Computed values

Compound  Space group  System  Functional  Remark  Result  experiment
karrooite (magnesium dititanate)  Cmcm, No. 63  at the r²SCAN equilibrium geometry  HSE06 with spin-orbit coupling  -  computed E_g^dir 4.54 eV  band gap 3.6 eV (298 K)
scheelite-type sodium periodate  I4_1/a, No. 88  -  revPBE  -  V/N 16.6 Å^3/atom  volume 14.18 Å³/atom (diffraction)
Ni2VGa  Fm-3m  -  HSE06+D3  -  net spin moment 0.98 μB/atom  -
scheelite-type lead tungstate  I4_1/a, No. 88  -  r2SCAN, Reuss's bound at 300 K  -  bulk modulus K 70 GPa  bulk modulus 64 GPa (scheelite type, 298 K, K' fixed at 4)
KZn4(BO3)3  P2/c, No. 13  -  BEEF-vdW  -  V/N 13.3 Å^3/atom  volume 12.70 Å³/atom (diffraction)
Bi2Hg3S2Cl8  C2/m, No. 12  -  optB88-vdW  -  V/N 27.2 Å^3/atom  volume 26.40 Å³/atom (293 K, diffraction)
copper aluminate spinel  -  -  r2SCAN+rVV10  in its own antiferromagnetic order  net spin moment 0.00 μB/atom  -
NaNO2  Imm2  -  r2SCAN meta-GGA  without LO-TO splitting  highest phonon wavenumber at q = 0 (without LO–TO splitting) 1367 cm^-1  highest zone-centre phonon 1327 cm⁻¹ (powder, Raman)
EuZnGeS4  Fddd, No. 70  -  r2SCANh  -  computed electronic band gap 0.37 eV  EuZnGeS4 (orthorhombic, Fdd2): band gap 2.26 eV (single crystal)
Bi2CdS4  C2/m, No. 12  after r2SCAN+rVV10 structural relaxation  HSE06 hybrid DFT  -  computed electronic band gap 1.98 eV  -
LaAuSb2  P4/nmm, No. 129  -  PBE+D3  -  heat of formation -0.81 eV per atom  -
osmium digermanide  C2/m, No. 12  -  PBE+D3  -  a-axis length 9.020 Å; b-axis lattice constant 3.094 Å; unit-cell parameter c 7.686 Å; beta 119.16 degrees  -
Tl2Cu2SnS4  Ibam, No. 72  -  DFT (PBEsol)  -  V/N 21.9 Å^3/atom  volume 22.58 Å³/atom (175 K, diffraction)
C15 ZrV2  Fd-3m, No. 227  -  PBE+D3  -  V/N 15.8 Å^3/atom  volume 17.15 Å³/atom (diffraction)
Cr23C6  Fm-3m, No. 225  -  SCAN  -  a-axis length 10.594 Å  a = 10.6 Å
V5Ge3  I4/mcm, No. 140  -  MS2  -  V/N 13.6 Å^3/atom  V5Ge3 (P63/mcm): volume 14.23 Å³/atom (diffraction)